Q: What does PBE+D3(BJ) give for silver(II) fluoride (P21/c)?
A: The cell volume per atom is 15.3 Å3/atom.
In the lab, AgF2 (Pbca) shows a volume of 13.59 Å³/atom (diffraction).